Computed values

With r²SCAN, we obtain for La2TiNbN5 [Cmc21] an electron effective mass me* along the a direction of 0.31 m_0, a me*[001] of 0.63 m_0 and a me* along b of 1.4 m_0. Calculations on MgNi5Ga4 [P4/mmm] with r²SCAN yield a reflectivity (450 nm) of 41 %, a reflectivity (550 nm) of 44 %, a reflectivity (633 nm) of 42 % and a reflectivity (650 nm) of 44 %. Calculations on Na2GdYO4 [I-4m2] with HSE yield a calculated smallest direct band-gap energy Eg,dir of 5.67 eV. With r²SCAN+SOC, we obtain for SrMg2ZnF8 [Cmmm] a spin splitting of the valence band of 0.00 meV, a valence-band spin-splitting constant of 0.00 eV Å, an energy separation of the spin-split conduction bands of 0.00 meV and a SOC-induced spin-splitting parameter α (conduction band) of 0.00 eV Å. Calculations on ZrTiSbAs [P-6m2] with r²SCAN yield a real part of the relative permittivity at 633 nm of 5.0 and an imaginary dielectric function ε2(633 nm) of 19. Calculations on CaBe2As2 [P-3m1] with GW (G0W0 from r²SCAN) yield a calculated electronic band gap of 1.7 eV. Calculations on NbPS6 [I4_1/acd] with r²SCAN+rVV10 yield an ab-plane hole mass of 2.1 m_0 and a mh* along c of 0.73 m_0. With r²SCAN, we obtain for Y2AlGe [Amm2] a mean net atomic charge of Y from Bader analysis of 1.50 e, a mean net atomic charge of Al from Bader analysis of -0.63 e and a mean net atomic charge of Ge from Bader analysis of -2.37 e. Calculations on Na2Te4O9 (disodium tetratellurite) [P-1] with r²SCAN yield a Te–O nearest-neighbor distance of 1.82 Å and a Na–O nearest-neighbor distance of 2.31 Å. With r²SCAN, we obtain for LiGdSe2 [R-3m] a mean atoms-in-molecules (AIM) basin volume for Li of 4.2 Å3, a mean atoms-in-molecules (AIM) basin volume for Gd of 17.2 Å3 and a mean atoms-in-molecules (AIM) basin volume for Se of 36.8 Å3. With r²SCAN, we obtain for MgMnGe [P4/nmm] a largest sphere-integrated spin magnetisation of 3.58 μB. Experimentally, it has an ordered moment of 2.9 μB (powder, for Mn, 2 K, neutron diffraction). With r²SCAN, we obtain for La2Au5Zn3 [Ibam] a lanthanum electric field gradient (Vzz) of 2.33 ×10²¹ V/m², an EFG asymmetry parameter η at the La site of 0.76, a magnitude of the La quadrupole coupling constant of 11.6 MHz and a highest nuclear quadrupole resonance frequency of lanthanum of 2.33 MHz. Calculations on Mn3FeSn2(PO4)6 [P1] with r²SCAN+U yield a mean atoms-in-molecules (AIM) basin volume for Mn of 9.5 Å3, a mean atoms-in-molecules (AIM) basin volume for Fe of 7.7 Å3, a mean atoms-in-molecules (AIM) basin volume for Sn of 11.0 Å3, a mean atoms-in-molecules (AIM) basin volume for P of 2.9 Å3 and a mean atoms-in-molecules (AIM) basin volume for O of 15.2 Å3. With r²SCAN+rVV10, we obtain for CsLiSnSe2 [C2/m] a magnitude of the Li quadrupole coupling constant of 0.046 MHz, a highest nuclear quadrupole resonance frequency of lithium of 0.023 MHz, a tin electric field gradient (Vzz) of -19.9 ×10²¹ V/m² and an EFG asymmetry parameter η at the Sn site of 0.07. Calculations on Sr2CeTi2O7 [I4/mmm] with r²SCAN+U yield a mean atoms-in-molecules (AIM) basin volume for Sr of 16.6 Å3, a mean atoms-in-molecules (AIM) basin volume for Ce of 17.2 Å3, a mean atoms-in-molecules (AIM) basin volume for Ti of 6.9 Å3 and a mean atoms-in-molecules (AIM) basin volume for O of 13.2 Å3. With HSE, we obtain for Li2UPuF8 [I-4] a largest absolute integrated magnetization in any Pu atomic sphere of 4.47 μB and a largest absolute integrated magnetization in any U atomic sphere of 2.52 μB. With r²SCAN+U, we obtain for norbergite-type Fe3BO6 an elastic tensor component C44 of 107 GPa, an elastic tensor component C55 of 85.5 GPa and an elastic tensor component C66 of 86.5 GPa. Calculations on Ag8AuF6 [P-3] with r²SCAN yield an enthalpy of formation of -0.9 eV per atom. Calculations on Tl2EuP4O12 [I-4] with r²SCAN shifted to the HSE06 gap yield a calculated excess of the optical onset over the energy gap of 0.03 eV, a direct optical absorption onset E_onset at 10 μm⁻¹ of 7.05 eV, a 589 nm absorption coefficient due to k-conserving transitions of 5.7 per μm and a limiting efficiency of a 0.5-micrometre-thick solar cell based on the direct absorption spectrum of 18.9 %. Calculations on Zr2Ge [I4/mmm] with r²SCAN yield a ħω_p of 4.18 eV, a root-mean-square Fermi velocity of 5.05 ×10⁵ m/s, a ρλ of 14.7 ×10⁻¹⁶ Ω m², a minimum plasma energy ħω_p of 3.37 eV, a maximum plasma energy ħω_p of 4.53 eV and a ρ0λ along the best axis of 12.7 ×10⁻¹⁶ Ω m². Calculations on Ba4RhGa3 [Pmm2] with r²SCAN yield a mean imaginary part of the interband dielectric function from 800 to 2500 nm of 23. Calculations on Sc2RhGeSi [C2/m] with r²SCAN yield a σ_abs/V for a small spherical nanoparticle in water at λ = 400–700 nm of 14 μm²/μm³ and a σ_abs/V for a small spherical nanoparticle in water at λ = 700–1350 nm of 5.7 μm²/μm³. With r²SCAN, we obtain for CaTiPt2Ga2 [P-3m1] an enthalpy of formation of -0.9 eV per atom. Calculations on NiAl2S4 [Imma] with r²SCAN yield an average electron effective mass of 1.30 m_0.